Within PBEsol+DMFT, the orthorhombic VSnS4 (110) surface (Imma) (t_film = 4.9 Å) is found to have a calculated Eg of 0.00 eV.
the monoclinic Ta3MoN4 (110) surface (P2/m) (t_film = 10.0 Å) was studied in HSE06, where its calculated Eg equals 0.00 eV.
Within r2SCAN, C15 TiCr2 is found to have a calculated Eg of 0.00 eV.
the hexagonal HfPtGe (10-10) surface (P-62m) (t_film = 11.6 Å) was studied in HISS, where its calculated Eg equals 0.00 eV.
Within rev-vdW-DF2, the orthorhombic Hf2MoZn2 (100) surface (Cmmm) (t_film = 7.3 Å) is found to have a calculated Eg of 0.00 eV.
the orthorhombic CaLaSi2 (001) surface (Cmcm) (t_film = 13.1 Å) was studied in HSE06, where its calculated Eg equals 0.00 eV.
the tetragonal Sc2Mn2CSi2 (100) surface (I4/mmm) (t_film = 9.4 Å) was studied in PBEsol, where its calculated Eg equals 0.00 eV.
Within HISS+SOC, the orthorhombic InGaNAs (110) surface (Pmc21) (t_film = 9.9 Å) is found to have a calculated Eg of 1.57 eV.
The (100) surface of Y3Pd (Pnma) (10.4 Å film) was studied in mBEEF, where its calculated Eg equals 0.00 eV. In experiments on bulk Y3Pd (Pnma), the band gap is 0 eV (metallic, no gap).
Within HISS+SOC, an atomically thin sheet of hexagonal InGaSeTe (P63mc) (2 monolayers) is found to have a calculated Eg of 2.02 eV.
Within HSE06, the tetragonal HfAuAg (100) surface (P4/nmm) (t_film = 5.1 Å) is found to have a calculated Eg of 0.00 eV.
TaRu (P4/mmm) was studied in PBEsol, where its calculated Eg equals 0.00 eV.
Within HSE06, the monoclinic MgAgInSe3 (010) surface (Cm) (t_film = 6.4 Å) is found to have a calculated Eg of 2.26 eV.
AgCuIn2Te4 (I-42m) was studied in GW (G₀W₀@HSE06), where its calculated Eg equals 0.64 eV.
cubic Nb6TeS (Pm-3) was studied in r2SCAN, where its calculated Eg equals 0.00 eV.
Within SCAN+rVV10, In2Ga6As2Bi3Sb3 (C2) is found to have a calculated Eg of 0.00 eV.
Within HSE06, the (101) surface of Pt4Pd5Ge4 (I4/m) (3.7 Å film) is found to have a calculated Eg of 0.00 eV.
monoclinic Sn3Ge2Si (Cm) was studied in LDA, where its calculated Eg equals 0.00 eV.
orthorhombic BaCaSi (Pnma) was studied in r2SCAN, where its calculated Eg equals 0.44 eV.
the tetragonal Ta4CoP (101) surface (P4/mcc) (t_film = 3.8 Å) was studied in BEEF-vdW, where its calculated Eg equals 0.00 eV.
Within HSE06, tetragonal Ta2NbW5 (I4/mmm) is found to have a calculated Eg of 0.00 eV.
A slab cut parallel to the (110) plane of Ca5ZnIn4 (approximately 8 Å thick) was studied in HSE06, where its calculated Eg equals 0.00 eV.
Within GW (G₀W₀@r2SCAN), a sheet of alpha-ZrNCl (Pmmn) (2 layers) is found to have a calculated Eg of 3.19 eV. As measured, bulk ZrNCl (R-3m) has a band gap of 3.0 eV.
the hexagonal Ti6PtTe2 (10-10) surface (P-62m) (t_film = 6.2 Å) was studied in HSE06, where its calculated Eg equals 0.00 eV.